Calculated properties

[r2SCAN meta-GGA] LaPd2Sn (R-3m): mean atomic volume = 22 Å³/atom
[r2SCAN+D3(BJ)-ATM+SOC] rubidium thallium potassium hydride Rb2TlKH4 (No. 65): mean atomic volume = 23 Å³/atom
[r2SCAN+rVV10] SiP (No. 107): mean atomic volume = 16 Å³/atom; vs experiment: SiP (Cmc21): volume 20.64 Å³/atom (293 K, diffraction)
[GGA-PBEsol] PtSeO4 (No. 82): mean atomic volume = 14 Å³/atom
[PET-OMat-S (machine-learned potential)] Ag2SbAlSe4 (No. 82): mean atomic volume = 28 Å³/atom
[HSE06 hybrid DFT] Rh-Pt compound Rh5Pt (No. 123): mean atomic volume = 14 Å³/atom
[HSE06 hybrid DFT] copper zinc nitride Cu6Zn2N (No. 225): mean atomic volume = 12 Å³/atom
[GGA-PBEsol] Mo-Ni compound MoNi2 (No. 191): mean atomic volume = 12 Å³/atom
[GGA-PBEsol] Y3InN (Pm-3m), +1.5% biaxial strain in the (001) plane: mean atomic volume = 22 Å³/atom
[GGA-PBEsol] Sc2SeI4 (No. 139): mean atomic volume = 28 Å³/atom
[HSEsol] yttrium scandium niobium germanide YScNb2Ge2 (No. 99): mean atomic volume = 20 Å³/atom
[r2SCAN meta-GGA] gallium vanadium oxide GaVO4 (No. 13): mean atomic volume = 10 Å³/atom